Computed values

## rocksalt ScN, lattice fixed to that of HfN
DFT-PBEsol results
bulk modulus B$_{0}$: 192 GPa
observed: ScN (Fm-3m): bulk modulus = 221 GPa (powder, synchrotron XRD in a diamond anvil cell to 53.9 GPa)

## PMnO$_{3}$ (No. 99), at 5 GPa
DFT-PBEsol results
cell volume per atom: 10.2 Å^3/atom

## ZrTa$_{2}$C$_{3}$ (zirconium tantalum carbide) (No. 164), under uniaxial strain of +0.8% in the [0001] direction
DFT-PBEsol results
density of states within about 0.2 eV of the Fermi energy: 0.290 states/eV per atom
energy relative to the unstrained structure: 1.050 meV atom⁻¹
uniaxial stress σ (positive in tension): 3.606 GPa

## Hf$_{4}$ZrC$_{4}$O (No. 160), uniaxially strained by +1.6% along [1$\bar{1}$00], zero transverse strain
optB88-vdW results
density of states within about 0.2 eV of the Fermi energy: 0.278 states/eV per atom

## ordered InAs$_{0.75}$Sb$_{0.25}$ (No. 7)
PET-OMat-S (machine-learned potential) results
cell volume per atom: 31.3 Å^3/atom

## Li4Ru3NiO8 (R-3m)
WC results
density of states within about 0.4 eV of the Fermi energy: 0.452 states/eV per atom
spin polarization near the Fermi level: -50.59 %
largest local magnetic moment (spin contribution): 1.578 μB

## InN (indium nitride), biaxial ε$_{∥}$ = -0.75%, (10$\bar{1}$0) plane
PET-MAD-S 1.6+D3(BJ) (machine-learned potential) results
remark: without LO-TO splitting
highest-frequency Γ mode without LO–TO splitting: 584 cm-1
observed: InN (F-43m): highest zone-centre phonon = 457 cm⁻¹ (film, Raman scattering)

## ordered NbSe$_{0.5}$S$_{0.5}$ (No. 187)
MACE-MPA-0 (machine-learned potential) results
min. optical phonon freq. at Γ (imag. as negative): 122.4 cm-1

## Li3Ni2O2F3 (I4/mmm)
PBE+U results
lattice parameter a: 2.932 Å
unit-cell edge length c: 20.68 Å

## cubic perovskite NaTaO$_{3}$, biaxially strained by +3% in the (001) plane, cell otherwise fixed
DFT (LDA) results
remark: doubtful
min. optical phonon freq. at Γ (imag. as negative): -171.4 cm-1

## HfSnGe2O8 (Cmm2), +1.2% biaxial strain in the (010) plane
DFT-PBEsol results
longest O–neighbour distance in the first coordination sphere: 2.095 Å
out-of-plane strain normal to (010): -0.359 %

## VTaC$_{2}$ (vanadium tantalum carbide) (No. 123)
DFT-PBE results
lattice parameter a: 3.084 Å
unit-cell edge length c: 4.338 Å
density ρ: 10.30 g/cm^3
mean nearest-neighbor separation: 2.169 Å

## CdI2-type IrTe$_{2}$, biaxial ε$_{∥}$ = -1.5%, (11$\bar{2}$0) plane
DFT (r2SCAN) results
density of states within about 0.2 eV of the Fermi energy: 0.525 states/eV per atom
⟨v$_{F}$⟩: 6.205 10⁵ m/s

## SnHgS$_{2}$ (tin mercury sulfide) (No. 166)
DFT (LDA) results
cell volume per atom: 21.4 Å^3/atom

## Cu-Ir-Al compound CuIrAl (No. 47)
DFT-PBE results
remark: without LO-TO splitting
highest-frequency Γ mode without LO–TO splitting: 396 cm-1

## Sc$_{2}$AlGaN$_{4}$ (scandium aluminum gallium nitride) (No. 8)
PET-OMat-S (machine-learned potential) results
bulk modulus B$_{0}$: 198 GPa

## Au-Sn-Bi compound Au$_{4}$SnBi (No. 146), at 8 GPa
DFT (r2SCAN) results
cell volume per atom: 19.8 Å^3/atom

## CrMnTe2 (R3m)
DFT-PBE results
cell volume per atom: 31.4 Å^3/atom

## α-MoSi$_{2}$, biaxial ε$_{∥}$ = -1.5%, (110) plane
MACE-MPA-0 (machine-learned potential) results
remark: without LO-TO splitting
highest-frequency Γ mode without LO–TO splitting: 403 cm-1
observed: unstrained MoSi2 (I4/mmm): highest zone-centre phonon = 440 cm⁻¹ (Raman scattering)

## Hf$_{4}$PtS$_{8}$TeSe, 2D sheet, under an in-plane biaxial strain of +2.25%
PET-OMat-S (machine-learned potential) results
energy relative to the unstrained structure: 8.290 meV atom⁻¹
mean in-plane 2D stress (positive = tensile): 1.508 N/m

## TaVWN$_{3}$ (tantalum vanadium tungsten nitride) (No. 38)
PET-OMat-S (machine-learned potential) results
cell volume per atom: 10.0 Å^3/atom

## SrZrS2F2 (P4mm)
SevenNet-0 (machine-learned potential) results
remark: without LO-TO splitting
highest-frequency Γ mode without LO–TO splitting: 408 cm-1

## boehmite (HAlO$_{2}$) (No. 36), biaxial ε$_{∥}$ = +1.6%, (010) plane
DFT (LDA) results
calculated lowest direct bandgap: 5.213 eV

## ZnSn$_{3}$Te$_{4}$ (zinc tin telluride) (No. 221)
DFT-PBE results
remark: doubtful
density of states within about 0.2 eV of the Fermi energy: 0.133 states/eV per atom